{"compound": "SrAg2PbGe", "space_group": "Imm2, orthorhombic", "method": "PET-OMat-S (machine-learned potential)", "average volume per atom [Å³/atom]": 25.3}
{"compound": "Au5Ag", "space_group": "P-62m, hexagonal", "method": "GGA-PBEsol", "remark": "without LO-TO splitting", "top zone-centre optical mode [1/cm]": 155}
{"compound": "cubic AlSb", "system": "under biaxial strain of +1.6% in the (110) plane", "method": "WC", "average volume per atom [Å³/atom]": 30.2, "measured": "unstrained AlSb (F-43m): volume 28.86 Å³/atom (diffraction)"}
{"compound": "BaCu2Si", "space_group": "Pmmn, orthorhombic", "system": "using the BaNi2Si cell parameters", "method": "r²SCAN", "bulk resistivity at room temperature [μΩ-cm]": 28.2}
{"compound": "Ca4CdAs", "space_group": "P4/mmm", "method": "GGA-PBEsol", "DOS near E_F (about ±0.2 eV) [states/eV per atom]": 0.477, "isotropic shear modulus μ (Hill approximation) [GPa]": 15.13, "VRH-averaged elastic modulus E [GPa]": 39.21, "C11 [GPa]": 45.55, "C12 [GPa]": 33.87, "C13 [GPa]": 16.04}
{"compound": "SrSn4Se2S3", "space_group": "Imm2, orthorhombic", "method": "r²SCAN", "formation enthalpy [eV/atom]": -0.80}
{"compound": "Ba2CaSbBr2Cl", "space_group": "P4/mmm, tetragonal", "method": "optB88-vdW", "formation enthalpy [eV/atom]": -2.02}
{"compound": "Pt4AlGa3Ge4", "space_group": "P-43m, cubic", "method": "r2SCAN+SOC", "average volume per atom [Å³/atom]": 17.5}
{"compound": "alpha-SnO", "space_group": "P4/nmm, tetragonal", "method": "r2SCAN+rVV10", "DOS near E_F (about ±0.4 eV) [states/eV per atom]": 0.042}
{"compound": "ZnS", "space_group": "R3m", "system": "+4.5% biaxial strain in the (0001) plane", "method": "HSE", "remark": "without LO-TO splitting", "top zone-centre optical mode [1/cm]": 328, "measured": "unstrained ZnS (F-43m): highest zone-centre phonon 277 cm⁻¹ (Raman scattering at room temperature)"}
{"compound": "IrCu3", "space_group": "P-6m2", "method": "r2SCAN+SOC", "theoretical energy gap [eV]": 0.00}
{"compound": "Cd3BeSeTe3", "space_group": "Pmm2", "system": "on the lattice of Hg3BeSeTe3", "method": "r2SCAN-L", "theoretical energy gap [eV]": 1.18}